First-principles data

YInO3 (space group Pm) was studied in HSEsol, where its calculated bandgap energy equals 3.41 eV. Measurements on YInO3 (P63cm) find a band gap of 3.8 eV (powder, diffuse reflectance edge).

The (100) surface of rutile O2Ti (space group P42/mnm) (13.9-Å-thick slab) was studied in HSE06 hybrid DFT, where its calculated bandgap energy equals 3.67 eV. In the lab, bulk O2Ti (rutile, P42/mnm) shows a band gap of 3.0 eV (direct).

Within HSE03, the (10-10) surface of STe2Zr3 (space group R32) (5.5-Å-thick slab) is found to have a calculated bandgap energy of 0.00 eV.

Within HSE06@PBE, a two-dimensional crystal of InTe (space group R3m) (2-layer) is found to have a calculated bandgap energy of 1.47 eV. Experiment gives InTe (P63/mmc) a band gap of 2.1 eV (film, 1 layer, scanning tunnelling spectroscopy).